Calculations on Cd2HgSeTe2 (space group I-4m2) with revPBE+D3(BJ) (remark: doubtful: the gap is so narrow that the bands may be crossed or inverted) yield a calculated band gap of 0.10 eV. With rSCAN, we obtain for TiMn₂ (space group #194) (uniaxial strain ∥ [1-100]: -1.5%) a calculated band gap of 0.00 eV. With DFT (LDA), we obtain for GeSi₂O₆ (space group #21) (under uniaxial strain of -2.25% in the [001] direction, other dimensions fixed) a calculated band gap of 4.57 eV. Calculations on In₃GaTe₄ (space group #97) (pressurized to 0.5 GPa) with SCAN (remark: doubtful: so small a gap may close between the k-points) yield a calculated band gap of 0.07 eV. Calculations on Ga₅PAs₄ (space group #119) with hybrid DFT (HSE06) yield a calculated band gap of 1.27 eV. Measurements on GaP0.2As0.8 (alloy, F-43m) find a band gap of 1.65 eV (300 K, direct, electroreflectance). Calculations on a 2D slab of GeSb₂SeTe₃ (uniaxially strained by +2% along a shortest lattice vector) with DFT (PBEsol) yield a calculated band gap of 0.43 eV. Calculations on VSiC₂ (space group #186) (at the lattice parameters of ZrSiC₂) with DFT (r2SCAN) yield a calculated band gap of 0.00 eV. With SCAN, we obtain for HgTe (space group F-43m) (+3% shear strain between [110] and [001]) a calculated band gap of 0.00 eV. When unstrained HgTe (zincblende, F-43m) is measured, the band gap is 0.0 eV (298 K, zero-gap, direct). With LDA (VWN), we obtain for Zr₂Ag (space group #139) a calculated band gap of 0.00 eV. Calculations on Ga₂SiTe (space group #156) (-1% (0001) biaxial strain) with hybrid DFT (HSE06) yield a calculated band gap of 0.29 eV. With HSE06@PBE, we obtain for W3MoS8 (space group P-6m2) a calculated band gap of 1.30 eV. As measured, Mo0.25W0.75S2 (alloy, P63/mmc) has a band gap of 2.27 eV (1 layer, 300 K, scanning tunnelling spectroscopy). With DFT (PBE), we obtain for Hf₂VCo (space group #123) a calculated band gap of 0.00 eV. With hybrid DFT (HSE06), we obtain for a sheet of CdHgCl4 a calculated band gap of 3.95 eV. Calculations on InGaAlN₃ (space group #9) (uniaxial strain ∥ [010]: -0.8%) with DFT (PBEsol) yield a calculated band gap of 1.50 eV. Calculations on In2GaN3 (space group P-3m1) with PBEsol+SOC yield a calculated band gap of 0.57 eV. With HSE06@PBE, we obtain for Na₂Si₂Se₅ (space group #63) (biaxially strained by -2.25% in the (100) plane, cell otherwise fixed) a calculated band gap of 3.39 eV. With DFT (PBEsol), we obtain for CuGaS₂ (space group #156) (biaxially strained by +2% in the (0001) plane, cell otherwise fixed) a calculated band gap of 0.00 eV. In the lab, unstrained CuGaS2 (chalcopyrite, I-42d) shows a band gap of 2.5 eV. Calculations on a 2D slab of HfZrS₂Se₂ (under an in-plane biaxial strain of -2%) with LDA (VWN) yield a calculated band gap of 0.27 eV. With HSE06@PBE, we obtain for 4H-SiC (space group P63mc) (+1% uniaxial strain along [0001], other dimensions held) a calculated band gap of 3.10 eV. When unstrained SiC (4H, P63mc) is measured, the band gap is 3.27 eV (indirect). Calculations on Cd₂SSe (space group #115) (+3% (001) biaxial strain) with vdW-DF-cx yield a calculated band gap of 0.69 eV. Calculations on ZrSnSe₄ (space group #164) (+2% (0001) biaxial strain) with GW (G0W0 from PBE) yield a calculated band gap of 0.90 eV. Calculations on wurtzite CdSe (space group P63mc) (+3% uniaxial strain along [0001], other dimensions held) with DFT (PBEsol) yield a calculated band gap of 0.42 eV. Experimentally, unstrained CdSe (α, P63mc) has a band gap of 1.74 eV (298 K). Calculations on K₆CdCl₈ (space group #225) with HSE06@PBE yield a calculated band gap of 5.37 eV. Calculations on rutile-type MgF₂ (+1% (001) biaxial strain) with GW (G0W0 from PBE) yield a calculated band gap of 11.06 eV. When unstrained MgF2 (P42/mnm) is measured, the optical gap is 11.8 eV (single crystal, approximate one-photon absorption edge).